Calculated properties

r2SCAN meta-GGA predicts that A15 Mo3Ge has a calculated band gap of 0.00 eV. In experiments on Mo3Ge (Pm-3n), the band gap is 0 eV (A15, a metal, no gap).
r2SCAN+rVV10 gives ZrPtAu in Cmcm a magnetization M of 0.00 Bohr magnetons per atom.
r2SCAN meta-GGA gives tetragonal RhNiAs in #129 a formation enthalpy of -0.43 eV atom⁻¹.
DFT (PBE) gives hexagonal Ta3CsSe6 in #189 an atomic volume of 29.8 Å3/atom.
an estimate of Eu²⁺'s light (r2SCAN+U ΔSCF and a learned potential's force constants) predicts that rhombohedral SrSiF6 in #148 has an estimated Eu(II) PL linewidth at T = 300 K of 140 meV.
r2SCAN+rVV10 predicts that monoclinic CsSi3P3 in #10 has a formation enthalpy of -0.37 eV atom⁻¹.
VASP (PBEsol with hybrid band edges) gives BP–BAs alloy (40% BAs) doped with Be to 10^18.92 cm⁻³, grown at 900 °C, anion share 0.5 and a hydrogen partial pressure of 10^−3 bar, with a post-growth anneal at 575 °C (remark: in holes, at the solubility limit) a log₁₀(doping limit/cm⁻³) of 18.47.
r2SCAN meta-GGA gives LiZn2GaO4 in Cmc21 a calculated band gap of 2.41 eV.
band alignment in G0W0 (on r2SCAN's bands) predicts that monoclinic CdTl2O2Cl4 (001) in #12 has an IP (G0W0) of 8.73 eV and a G0W0 electron affinity of 5.89 eV.
HSE06 hybrid DFT gives Cs3Pb2F11 in I4/mmm a calculated band gap of 5.27 eV.
r2SCAN meta-GGA gives RbGaTe2 in I4/mcm a calculated density of 4.89 g/cm3, an E_hull (compound itself excluded from the hull) of 18 meV/atom and a cohesive energy per atom of 2.88 eV atom⁻¹.
r2SCAN+rVV10 gives tetragonal TaRhO4 (100) in #109 a surface energy of 1.48 J/m².
HSE06+D3 gives CdI2-type MgI2 in P-3m1 a formation enthalpy of -1.22 eV atom⁻¹. In the lab, it shows a formation enthalpy of -86 kcal/mol (298 K).
r2SCAN meta-GGA gives double perovskite MgBa2TeO6 a calculated density of 6.44 g/cm3, an E_hull (compound itself excluded from the hull) of -77 meV/atom and a cohesive energy per atom of 5.03 eV atom⁻¹.
Our DFT code (PBE) gives Pd(111)-supported Pd3Ge with an applied strain of −2% at 285 °C a minimum energy change for swapping with a second-layer atom of 0.19 eV, a ΔE for CO adsorption of -1.69 eV, a metal–adsorbate stretching frequency of CO adsorbed atop of 435 cm-1 and a C–O stretch frequency of on-top CO of 2063 cm-1.
r2SCAN meta-GGA predicts that the (103) surface of TbRh2Si2 in I4/mmm has a surface energy of 1.74 J/m².
r2SCAN+rVV10 predicts that LiMgCl3 in P21/m has a calculated density of 2.28 g/cm3, an E_hull (compound itself excluded from the hull) of 21 meV/atom and a cohesive energy per atom of 3.64 eV atom⁻¹.
DFT (PBEsol) gives a 20 µm, 5.5×10¹⁵ cm⁻³ doped 3C-AlGaN2 drift region a ΔE vs. binaries of 16.0 meV/atom.
r2SCAN+rVV10 predicts that trigonal Pt2LaNa2 in #164 has a magnetization M of 0.00 Bohr magnetons per atom.
r2SCAN+rVV10 gives orthorhombic ThIF3 in #62 a calculated density of 7.44 g/cm3, an E_hull (compound itself excluded from the hull) of 20 meV/atom and a cohesive energy per atom of 5.76 eV atom⁻¹.
DFT (PBE) gives tetragonal Nb5Si3 in #140 a formation enthalpy of -0.69 eV atom⁻¹. In experiments on it, the formation enthalpy is -451.9 kJ/mol (tetragonal, 298 K).
r2SCAN meta-GGA gives orthorhombic ZrPbKF7 in #63 an atomic volume of 18.0 Å3/atom.
DFT (PBE) predicts that hexagonal PtLi2 (10-10) in #191 has a surface energy of 0.73 J/m².
r2SCAN+rVV10 gives orthorhombic PdCs2As2 in #63 a magnetization M of 0.00 Bohr magnetons per atom.
HSE06 defect energies with mass action predicts that WS2:Nb (N_Nb = 10^20.3 cm⁻³, T_growth = 1100 °C, anion share = 0.76) (remark: an upper limit) has a compensating charge density (log10 of the value in cm⁻³) of 12.
Our DFT code (PBE) predicts that TiN on nitride planes Al·Al·Al·Al·Al·Al·Al·Al·Al·Al·Al on GaN at +0% strain, In in channel plane 2 (remark: planes in order from the GaN) has a sheet carrier density of 25.5 10¹²/cm², an average ΦB of 1.77 eV, a buckling of the flattest nitride plane of 0.57 angstrom, a depth of the confined electron gas of 3.78 angstrom and a subband splitting energy of 0.830 eV.
r2SCAN+rVV10 gives rhombohedral TaAg2SbO6 in #148 a magnetization M of 0.00 Bohr magnetons per atom.
HSE06 hybrid DFT gives orthorhombic LaOBr in #63 a calculated smallest direct gap of 5.51 eV. Measurements on LaOBr (P4/nmm) find an optical gap of 5.35 eV (powder, diffuse reflectance edge).
r2SCAN+rVV10 gives tetragonal Ta5TiS in #129 a calculated density of 13.45 g/cm3, a cohesive energy per atom of 7.54 eV atom⁻¹ and an electronic DOS g(EF) of 0.955 per eV per atom.
r2SCAN+rVV10 predicts that cubic RuH (111) in #225 has an electron work function of 5.24 eV.
r2SCAN meta-GGA gives cubic LuOF in #216 a bulk modulus K of 170 GPa.
r2SCAN+rVV10 predicts that Pb2Bi2O2S3 in C2/m has an atomic volume of 22.4 Å3/atom.